Calculated properties

BaFe2P2O8 (P-1), (100) facet, d_slab = 4.0 Å by r2SCAN => ionization potential 4.72 eV
ScAlN2 (R3m), (11-20) facet, d_slab = 9.7 Å by LDA => ionization potential 4.50 eV
WMoTe2S2, nanosheet by LDA => electron affinity (EA) 3.99 eV
Na6MgO4 (P63mc), neutral vacancy on the Mg sublattice, 44-atom supercell by PBE => calculated largest Eg near the Fermi energy 2.044 eV, calculated gap between the highest occupied and lowest unoccupied levels 0.000 eV
In2Ga3As3Sb2 (Cm), neutral Ga antisite on the Sb site (next to 3 Ga and 1 In), 30-atom supercell by PBEsol => calculated gap between the highest occupied and lowest unoccupied levels 0.000 eV
LaIrNiAs2 (P4/nmm), (100) facet, d_slab = 4.4 Å by r2SCAN => work function 3.83 eV
Mo4Al2CN (P-3m1), Zn at the Al position, x_Zn = 12.5% by PBE (remark: doubtful: the cells may differ in a second way, such as a distortion that only some of them made, so their differences needn't come from the stated change) => a-axis lattice constant 2.965 Å, length of lattice vector c 13.81 Å, avg. dopant–NN distance (12 neighbors) 2.893 Å, atomic volume change ΔΩ/Ω0 -0.128 %
YLuB4C4 (P4/m) by TPSS => V/N 9.7 Å³ per atom
AuCu5Sn6 (P-3m1) by PBE => electronic DOS in a window of about ±0.4 eV centered on the Fermi energy 0.346 states/eV per atom
ZrSSe (P3m1) by HSE06@PBE => calculated band-gap energy 1.25 eV; vs experiment: ZrSSe (P-3m1): band gap = 1.46 eV (single crystal, n-type, approximate)
CoP (Pnma), (100) surface, 12.5 Å film by r2SCAN => average nearest-neighbor distance 2.170 Å, slab thickness between the outermost nuclei 11.83 Å, minimum distance between any two atoms 2.125 Å
YP (I4/mmm) by PBEsol => V/N 22.0 Å³ per atom; vs experiment: YP (Fm-3m): volume = 22.57 Å³/atom (diffraction)